DFT results

Within SevenNet-l3i5 (machine-learned potential), orthorhombic FeCo$_3$Ge (iron cobalt germanide) [Cmcm, No. 63] (at a pressure of 6 GPa) is found to have a mean atomic volume of 11.2 Å3/atom.
Within PBEsol, cubic NbVBr$_6$ (niobium vanadium bromide) [Fm$\bar{3}$m, No. 225] is found to have a mean atomic volume of 32.7 Å3/atom.
Within WC, cubic In$_2$Se (indium selenide) [Pn$\bar{3}$m, No. 224] is found to have a mean atomic volume of 48.3 Å3/atom.
Hf2TiPd2Ni2Sb4 [Pm] (at 16 GPa) was studied in PET-OMat-S (machine-learned potential), where its mean atomic volume equals 17.3 Å3/atom.
LaSi4C4 [P-6m2] was studied in PBEsol+D3(BJ), where its mean atomic volume equals 17.6 Å3/atom.
Within PBEsol, orthorhombic Ti$_{12}$CO$_3$N$_2$ [Cmm2, No. 35] (at a pressure of 2.5 GPa) is found to have a mean atomic volume of 12.0 Å3/atom.
Experiment gives YSF (P63/mmc) a volume of 19.75 Å³/atom (diffraction). Within AM05, α-YSF [P4/nmm] is found to have a mean atomic volume of 15.8 Å3/atom.
Within HSE06, tetragonal Ba$_2$SnPbO$_6$ (barium tin lead oxide) [P4/mmm, No. 123] is found to have a mean atomic volume of 14.8 Å3/atom.
Within r²SCAN, BaRh3Zn2 [P6/mmm] is found to have a mean atomic volume of 18.1 Å3/atom.
Ni5MgAs [P4/mmm] was studied in PBEsol, where its mean atomic volume equals 12.2 Å3/atom.
rhombohedral Al$_5$In$_2$P$_3$As$_4$ [R3m, No. 160] (at a pressure of 3 GPa) was studied in PBEsol, where its mean atomic volume equals 22.4 Å3/atom.
orthorhombic Fr-Rb-Cu compound Fr$_3$RbCu$_4$ [Pmmm, No. 47] ((001) biaxial strain, ε = +0.5%) was studied in HSE06, where its mean atomic volume equals 43.9 Å3/atom.